First-principles data

DFT-LDA predicts that FeIr6Al (P4/mmm, No. 123) (spin spiral with a rotation angle of 120°) has a N(E) within ~0.4 eV of EF of 0.920 states/eV per atom and a largest on-site spin moment of 1.916 μ_B.

rev-vdW-DF2 predicts that H4GeNCl3 (R3, No. 146) (remark: doubtful: it relaxed to a cell whose proportions differ from the given one's by over 8%) has an average volume per atom of 17.0 Å³/atom.

SevenNet-0 (machine-learned potential) gives Zr8Co2N (C2/m, No. 12) (-1.2% strain applied along the [010] axis) an E_strained − E_unstrained of 0.593 meV/atom and a σ (uniaxial, tension positive) of -0.841 GPa.

WC gives Hg2Ga3AlIn2 (Immm, No. 71) a N(E) within ~0.2 eV of EF of 0.338 states/eV per atom.

r2SCAN meta-GGA gives tantala (C2/m, No. 12) (ε = +2.4% along [001], all other strain components zero) (remark: doubtful: it relaxed to a cell whose proportions differ from the given one's by over 8%) a hole eff. mass (directional harmonic avg.) of 1.286 m₀, an E_strained − E_unstrained of 0.610 meV/atom and a σ (uniaxial, tension positive) of 0.761 GPa.

rSCAN predicts that Rb2SnBrI3 (I4mm, No. 107) has a calculated direct gap Eg,dir of 1.114 eV.

rev-vdW-DF2 gives FeCl2F6 (R-3, No. 148) (at p = 6 GPa) a magnetization M of 0.22 μB per atom.

PET-MAD-S 1.6 (machine-learned potential) predicts that CdZn3S2Te2 (R3m) has a min. optical phonon freq. at Γ (imag. as negative) of 27.11 cm-1.

r2SCAN meta-GGA gives Co4PdNi (Cm) a magnetization M of 1.41 μB per atom.

r2SCAN meta-GGA gives CuAu-I InAlAs2 (at p = 2 GPa) an average volume per atom of 24.8 Å³/atom.

DFT (PBEsol) predicts that Fe3GaSn2 (P6/mmm, No. 191) (remark: not the ground state) has a bulk elastic modulus of 135 GPa.

PET-OMat-S (machine-learned potential) predicts that HfNbS4 (P-3m1, No. 164) (remark: doubtful: it includes the strain energy of another functional's geometry) has a formation energy from the elements of -1.25 eV atom⁻¹.

PET-MAD-S 1.6+D3(BJ) (machine-learned potential) predicts that H8P2ClF (F-43m) has an average volume per atom of 10.7 Å³/atom.

evGW@r2SCAN predicts that Cd2BiSbO6 (R-3, No. 148) has a calculated direct gap Eg,dir of 3.475 eV and a median optical excitation energy of 8.251 eV.

MACE-MPA-0 (machine-learned potential) gives PdNi2Si6 (I4/mmm, No. 139) an average volume per atom of 14.5 Å³/atom.

r2SCAN meta-GGA predicts that SnGe (C2/m, No. 12) (ε_biax = -3.6% in the (010) plane) (remark: doubtful) has a Fermi velocity averaged over the Fermi surface of 9.922 10⁵ m/s.

vdW-DF2 gives Ba2BiSbO6 (R-3, No. 148) (ε_biax = +0.5% in the (0001) plane) an average volume per atom of 17.1 Å³/atom. Experiment gives unstrained Ba2BiSbO6 (R-3) a volume of 15.66 Å³/atom (diffraction).

HSE06+D3 gives C8H10 (Pbca, No. 61) (ε_biax = -3% in the (100) plane) (remark: without LO-TO splitting) an ω_max(Γ) of 3438 cm-1.

r2SCAN meta-GGA gives NaYSSe (R3m) a calculated VBM–CBM gap of 2.39 eV.

optB88-vdW predicts that Cu3W13 (Amm2, No. 38) has a N(E) within ~0.4 eV of EF of 0.721 states/eV per atom.

PET-OMAD-S (machine-learned potential) gives Ni6SiGe (I4/mmm, No. 139) an average volume per atom of 10.6 Å³/atom.

r2SCAN meta-GGA gives AgCo3CuAl3 (P4mm, No. 99) a N(E) within ~0.2 eV of EF of 0.429 states/eV per atom, a spin polarisation of the electronic states near the Fermi level of -42.63 % and a largest on-site spin moment of 1.927 μ_B.

TM gives AuSn2Bi (R-3m, No. 166) (remark: doubtful: it relaxed to a cell whose proportions differ from the given one's by over 8%) a formation energy from the elements of -0.02 eV atom⁻¹.

HSE06+D3 gives C14H12N2O4 (P-1, No. 2) (+1.6% (001) biaxial strain, out-of-plane dimension fixed) (remark: doubtful) a conduction-band effective mass of 3.04 m₀.